{"formula": "Li2Ca3N6", "sg": "P63/mcm", "xc": "r²SCAN, from the Fermi surface", "average plasma frequency ω_p [eV]": 2.67}
{"formula": "triclinic HfMg3N5Ta", "sg": "P-1, no. 2", "xc": "HSEsol", "net magnetic moment μ [Bohr magnetons per atom]": 0.00}
{"formula": "monoclinic ordered IrGe0.25Si0.75", "sg": "Pm, no. 6", "xc": "r2SCAN", "cell volume per atom [Å³/atom]": 14.5}
{"formula": "orthorhombic Ge3LiN4", "sg": "Pca2_1, no. 29", "xc": "r²SCAN+rVV10", "ρ [g/cc]": 5.00, "formation energy with respect to competing phases [meV atom⁻¹]": 25, "E_coh per atom [eV atom⁻¹]": 4.53}
{"formula": "triclinic Mo6S6Se2Th", "sg": "P-1, no. 2", "xc": "r2SCAN", "calculated band gap E_g [eV]": 0.90}
{"formula": "wurtzite AlP", "sg": "P63mc", "xc": "G0W0 with the Wannier-Mott model (from r²SCAN)", "remark": "estimated for the indirect exciton, with the direct one at 3.54 eV, and with the binding by the Wannier-Mott model", "calculated optical gap E_opt from G_0W_0 plus the Bethe-Salpeter equation [eV]": 3.00, "experiment": "AlP (zinc blende, F-43m): band gap = 2.43 eV (298 K)"}
{"formula": "tetragonal Al4PtSi2Sr", "sg": "P4/mmm, no. 123", "xc": "r2SCAN", "calculated band gap E_g [eV]": 0.00}
{"formula": "GeSi15C16", "sg": "P-42m", "xc": "HSE06", "calculated fundamental gap including spin–orbit effects [eV]": 2.25, "ρ [g/cc]": 3.43, "formation energy with respect to competing phases [meV atom⁻¹]": 27}
{"formula": "TlErSe2", "sg": "R-3m", "xc": "r²SCAN+rVV10", "formation energy [eV atom⁻¹]": -1.59}
{"formula": "orthorhombic NiO5Pd4", "sg": "Ama2, no. 40", "xc": "r²SCAN+U", "formation energy [eV atom⁻¹]": -0.74}
{"formula": "tetragonal As2Cl4Hg4Zn", "sg": "I-4, no. 82", "xc": "r²SCAN+rVV10", "cell volume per atom [Å³/atom]": 32.6}
{"formula": "cubic Hf6InSb (312)", "sg": "Pm-3, no. 200", "xc": "r2SCAN", "surface formation energy [J/m²]": 1.68}
{"formula": "cubic Ag2MoO4", "xc": "HSE06", "cell volume per atom [Å³/atom]": 14.8, "experiment": "volume = 14.45 Å³/atom (298 K, diffraction)"}
{"formula": "Na4Eu(CN2)3", "sg": "Im-3m", "xc": "HSE06", "calculated band gap E_g [eV]": 1.83}
{"formula": "trigonal SSiY", "sg": "P31m, no. 157", "xc": "r2SCAN", "net magnetic moment μ [Bohr magnetons per atom]": 0.00}
{"formula": "MoO3", "sg": "P63/m", "xc": "r2SCAN", "cell volume per atom [Å³/atom]": 15.4, "experiment": "MoO3 (Pnma): volume = 12.69 Å³/atom (diffraction)"}